C$_{18}$H$_4$Cl$_4$N$_4$S$_4$ in P$\bar{1}$, No. 2
functional: rVV10
remark: doubtful: the cell isn't fully relaxed
volume: 13.4 Å³/atom
expt.: volume 13.47 Å³/atom (93 K, diffraction)

Lu$_2$BiO$_2$ in I4/mmm, No. 139, at p = 8 GPa
functional: GGA-PBEsol
volume: 17.1 Å³/atom

LaAsO$_4$ in I4$_1$/amd, No. 141, (001) in-plane biaxial strain of -1%
functional: GGA-PBEsol
volume: 14.8 Å³/atom

C$_{10}$H$_4$N$_2$S$_2$ in P2$_1$/c, No. 14
functional: rVV10
volume: 12.2 Å³/atom
expt.: volume 12.86 Å³/atom (293 K, diffraction)

Y2Fe2In in Cmmm, -1.6% biaxial strain in the (010) plane
functional: SevenNet-l3i5 (machine-learned potential)
volume: 20.9 Å³/atom

Ta$_5$Au$_7$ in C2/m, No. 12
functional: r2SCAN meta-GGA
volume: 17.3 Å³/atom

Pt$_2$AgAuGa$_4$ in Pm, No. 6, (010) in-plane biaxial strain of -1%
functional: r2SCAN meta-GGA
volume: 16.7 Å³/atom

NbW$_3$S$_7$Se in P3m1, No. 156
functional: rev-vdW-DF2
volume: 18.5 Å³/atom

Ti$_2$Si$_3$ in P$\bar{4}$c2, No. 116
functional: r2SCAN meta-GGA
volume: 16.7 Å³/atom

Cd$_6$S$_2$Se$_3$Te in Cm, No. 8, (001) in-plane biaxial strain of -0.8%
functional: DFT-LDA
volume: 27.2 Å³/atom

CuIn5 in P4/mmm
functional: BEEF-vdW
volume: 25.4 Å³/atom

Zr2WTi2C5 in R-3m, R-3m order with 25% unlike pairs
functional: PET-MAD-S 1.6 (machine-learned potential)
volume: 11.3 Å³/atom